Computed values

At the DFT-PBEsol level, a thin film exposing the (11-20) face of FePt2Au (around 8 angstroms thick, outermost gold swapped out for lithium) shows an E_vac − EF of 4.49 eV.

According to HISS, ScMnGe (Pnma) (remark: not the ground state) has a net magnetic moment μ of 1.30 μB/atom.

According to r2SCAN+SOC, Ru_Ti in hexagonal TiB2 (substituted fraction x = 1/8) has a ΔE_sub of 3.72 eV.

At the DFT-r2SCAN level, the (100) surface of Cd5Se3Te2 (I-4m2) (8.8 Å film) shows a calculated min. direct gap of 1.618 eV. Experimentally, CdSe0.6Te0.4 (hexagonal, P63mc) has a band gap of 1.55 eV (film, optical absorption).

At the r2SCAN+rVV10 level, a sheet of FeNiSe4 (C2/m) (1 layer) shows an average nearest-neighbor distance of 2.381 Å, a thickness between the outermost atoms of 2.687 Å, an a-axis lattice constant of 3.397 Å and a cell parameter along the b axis of 6.017 Å.

At the optB86b-vdW level, NbVO5 (Pmn21) (remark: doubtful: it includes the strain energy of another functional's geometry) shows a V2O5–Nb2O5 mixing energy (Pmmn endmembers as reference) of 20.63 meV per atom.

At the DFT-PBEsol level, In_Mg in MgAl2O4 spinel (substituted fraction x = 1/8) shows a total magnetization of the cell of 0.926 Bohr magnetons and a maximum local spin moment of 0.127 Bohr magnetons.

According to DFT-HSE06, the (11-20) surface of BaCa2Zn2Ga2 (R-3m) (9.1 Å film) has a N(E) within ~0.2 eV of EF of 0.308 states/eV per atom.

According to DFT-HSE06, Nb_V in α-Zn3V2O8 (substituted fraction x = 1/4) has a calculated largest gap near EF of 4.681 eV and a calculated ε(lowest unoccupied) − ε(highest occupied) of 4.681 eV. As measured, undoped Zn3V2O8 (Cmce) has a band gap of 2.96 eV (powder, UV-vis absorption edge with integrating sphere).

According to DFT-PBEsol, Zr3Nb5C4N4 (P1) has a N(E) within ~0.4 eV of EF of 0.324 states/eV per atom.

At the DFT-r2SCAN level, Te substituting for P in Nb4CoP (P4/mcc) (1 in 4) shows an a-axis lattice constant of 6.178 Å, a c of 5.068 Å, a mean dopant–neighbour distance over the 10 closest atoms of 2.753 Å and a ΔV/V (per-atom volumes) of 3.438 %.

At the DFT-PBEsol level, Li_Zr in rock-salt ZrN (Fm-3m) (dopant: Li, 3.7%) shows a N(E) within ~0.4 eV of EF of 0.282 states/eV per atom.

According to optB86b-vdW, the RuRh2(11-20) surface (P-3m1) (4.0 Å thick film) (remark: doubtful: it includes the strain energy of another functional's geometry) has a surface energy of 2.96 J m-2.

According to PBEsol+DMFT, the RhGa4(001) surface (P-421c) (9.7 Å thick film) has a largest screened d-shell local moment in the paramagnetic phase of 0.036 Bohr magnetons, a maximum equal-time d-shell moment of 1.176 Bohr magnetons and a quasiparticle mass enhancement 1/Z of 1.021.

According to PET-OMat-S+D3(BJ) (machine-learned potential), Hf2Pt2InSb (I-42d) has a cell volume per atom of 21.0 Å³ per atom.

According to rVV10, CaGe2P2 (R-3m) has a cell volume per atom of 21.9 Å³ per atom.

According to DFT-PBEsol, Va_Zr⁰ in Hf3Zr3CoSb2 (P-62m) (relative to the pure elements, supercell of 27 atoms) has a defect formation energy of 3.05 eV.

According to HSEsol+SOC, YPdNiIn (F-43m) has a N(E) within ~0.2 eV of EF of 0.460 states/eV per atom and an average band velocity magnitude at EF of 7.078 10⁵ m/s.

At the DFT-PBEsol level, Va_O⁰ (site 2 of 3) in Lu2TiO5 (C2/c) (32-site supercell) shows a calculated largest gap near EF of 2.565 eV and a calculated ε(lowest unoccupied) − ε(highest occupied) of 0.423 eV.

At the rev-vdW-DF2 level, a nanosheet of Sc2BiSbTe6 (Cm) (1L) shows a formation energy of -0.62 eV atom⁻¹.

According to v2-sregTM, the Ca3Pt2In3(10-10) surface (P-62m) (12.7 Å thick film) (remark: doubtful) has a N(E) within ~0.2 eV of EF of 0.531 states/eV per atom.

At the MACE-MPA-0 (machine-learned potential) level, KGdS2 (R-3m) shows a formation energy of -1.89 eV atom⁻¹.

At the HISS level, the (11-20) surface of Cs2SnHgBr6 (R-3) (12.0 Å film) shows a conduction band minimum below the vacuum level of 4.23 eV.

At the DFT-r2SCAN level, Re substituting for Ge in pyrite-type GeN2 (Pa-3) (1 in 8) shows a total magnetization of the cell of 3 Bohr magnetons.

According to DFT-PBEsol, Hf_Sc⁰ in YScHf2P4 (P2/m) (relative to the pure elements, supercell of 32 atoms) has a defect formation energy of 0.70 eV.

According to DFT-PBEsol, ilmenite CdSnO3 has a compression modulus of 145 GPa. In experiments on CdSnO3 (phase not stated), the bulk modulus is 185 GPa.

According to DFT-r2SCAN, the double perovskite LiLa2ReO6(010) surface (11.3 Å thick film) has a net magnetic moment μ of 0.20 μB/atom.

At the PBEsol+DMFT level, SrCuMnTe3 (P21/m) shows a largest screened d-shell local moment in the paramagnetic phase of 3.883 Bohr magnetons and a maximum equal-time d-shell moment of 3.993 Bohr magnetons.

According to HISS, Te_Br in a sheet of CuC2NH2Br (dopant: Te, 16.7%) has an ionization energy of 5.34 eV.

According to DFT-PBEsol, the (110) surface of Rh2ZnB (Cmcm) (13.9 Å film) has an E_vac − EF of 4.36 eV.

At the optB88-vdW level, CaMgAl4 (F-43m) shows a N(E) within ~0.4 eV of EF of 0.547 states/eV per atom.

According to DFT-r2SCAN, the (101) surface of Nb5Ir4Rh (P4/mmm) (8.4 Å film) has an E_vac − EF of 4.18 eV.